Calculated properties

Compound; Space group; Case; Functional; Remark; Result; experiment
Sn7Si; P3m1; -; GGA-PBE; -; "density 5.172 g/cm³; mean nearest-neighbour (NN) spacing 2.778 Å; lattice constant a 4.596 Å; c lattice constant 15.08 Å; mean distance d_avg of the 4 nearest atoms from the Sn site 2.834 Å"; -
Mg₂Bi; No. 139; -; GGA-PBE; -; "near-Fermi-level density of states (DOS, window half-width ≈ 0.2 eV) 0.444 states/eV per atom; mean Fermi speed 9.721 10⁵ m/s; energy difference ΔE with respect to the P6/mmm phase -89.75 meV atom⁻¹"; -
TiNbC2; P4/mmm; -; r2SCAN+rVV10; -; calculated band gap 0.00 eV; -
1T-HfSe2; P-3m1; -1.6% biaxial strain in the (0001) plane; B3PW91; -; calculated direct gap E_g,dir 2.393 eV; unstrained HfSe2 (1T, P-3m1): smallest direct gap 2.02 eV (reflectivity)
Li₂Zn₂AlSb; No. 160; -1% uniaxial deformation along [0001]; DFT-LDA; -; average lateral strain 0.338 %; -
Co₈Sb₃As; No. 99; non-spin-polarized; GGA-PBEsol; doubtful; near-Fermi-level density of states (DOS, window half-width ≈ 0.4 eV) 1.483 states/eV per atom; -
HfSi₂O₆; No. 21; -; HSE06@PBE; -; calculated direct gap E_g,dir 6.967 eV; -
VSnSe4; P-3m1; +0.75% biaxial strain in the (0001) plane; DFT-LDA; -; net magnetic moment μ 0.19 μB per atom; -
CdBeZn₂Se₂Te₂; No. 35; -; r²SCAN; -; formation energy from the elements -0.63 eV per atom; -
Cu₂AlGaS₄; No. 82; (001) in-plane biaxial strain of -3%; r2SCAN+D4; -; "lowest zone-center optical phonon frequency (negative if imaginary) 84.60 cm⁻¹; ε_∞ (isotropic average) 6.739; n_∞ (orientational average) 2.596"; -
YNbCoAu; No. 38; -0.75% uniaxial deformation along [001]; r²SCAN; -; atomic volume 18.7 A^3/atom; -
AgLiClBr; No. 156; (101̄0) in-plane biaxial strain of +3%; PBE+D4; -; calculated direct gap E_g,dir 2.096 eV; -
Cd₂MnZnTe₄; No. 8; -; rSCAN; doubtful: it includes the strain energy of another functional's geometry; formation energy from the elements -0.54 eV per atom; -
sodium hydride; No. 225; -; DFT-LDA; -; atomic volume 12.7 A^3/atom; volume 14.53 Å³/atom (diffraction)
hexagonal Mn₅Si₃; No. 193; -; GGA-PBE; -; "lattice constant a 6.901 Å; c lattice constant 4.794 Å; density 6.029 g/cm³; mean nearest-neighbour (NN) spacing 2.395 Å"; a = 6.898, c = 4.802 Å (hexagonal D8_8), density 6.02 g/cm³ (hexagonal, theoretical density)
SrLaFe3O7; Cmm2; -; PBE+U; -; formation energy from the elements -2.43 eV per atom; -
Li₂TaNbO₆; No. 83; -; GGA-PBE; -; "lattice constant a 5.420 Å; c lattice constant 3.940 Å; density 5.506 g/cm³; mean nearest-neighbour (NN) spacing 2.064 Å; shortest Li–X distance (X in the first shell) 2.398 Å; longest center-to-vertex distance in the Li coordination polyhedron 2.398 Å"; -
WMoS₄; -; 2D sheet; GFN1-xTB (tight binding); -; m_h* (harmonic average over directions) 1.171 m₀; -
CoF3; Pm-3m; -; GGA-PBEsol; doubtful: it includes the strain energy of another functional's geometry; energy difference ΔE with respect to the R3̄c phase 22.15 meV atom⁻¹; -
GeSi₇; No. 215; +2% uniaxial deformation along [111]; GGA-PBE; without LO-TO splitting; maximum zone-center phonon frequency (no LO-TO splitting) 487 cm⁻¹; -
Mo₄SeTe₇; No. 6; (001) in-plane biaxial strain of -2.4%; rev-vdW-DF2; doubtful; effective mass of electrons 0.44 m₀; -
Sr-åkermanite (distrontium magnesium disilicate); -; -; SevenNet-0 (machine-learned potential); -; atomic volume 14.3 A^3/atom; volume 13.81 Å³/atom (293 K, diffraction)
Ga2AlAs3; C222; -; r2SCAN+D3(BJ); doubtful: it includes the strain energy of another functional's geometry; configurational energy (I4̄m2 ordering taken as zero) 0.566 meV atom⁻¹; -
MnFe2CoB2; Cm; -; GGA-PBE; -; net magnetic moment μ 0.89 μB per atom; -
CoAuSn₈; No. 21; -; DFT-LDA; -; "density 8.882 g/cm³; mean nearest-neighbour (NN) spacing 2.661 Å; lattice constant a 6.345 Å; cell length b 11.23 Å; c lattice constant 6.328 Å; mean distance d_avg of the 8 nearest atoms from the Co site 2.643 Å"; -
ZrVSe₄; No. 7; (001) in-plane biaxial strain of -2.4%; HSE; -; net magnetic moment μ 0.17 μB per atom; -
Hf₃ZrS₅Se₃; No. 8; -; r2SCAN+D3(BJ)-ATM; -; m_h* (harmonic average over directions) 0.305 m₀; -
Pb₃HgSnS₅; No. 107; P = 4 GPa; vdW-DF-cx; -; atomic volume 23.6 A^3/atom; -
diamond (carbon); -; -; GW (G0W0@PBE); -; calculated band gap 5.46 eV; band gap 5.5 eV (diamond, 298 K)
GeSiO₃; No. 221; -; MACE-MPA-0 (machine-learned potential); -; formation energy from the elements -1.82 eV per atom; -
Zn2Ta2O7; C2/m; -; GGA-PBE; -; lowest zone-center optical phonon frequency (negative if imaginary) -66.14 cm⁻¹; -
lithium bismuthate; No. 167; -; r²SCAN; -; calculated band gap 1.02 eV; LiBiO3 (Pccn): optical gap 1.8 eV (diffuse reflectance)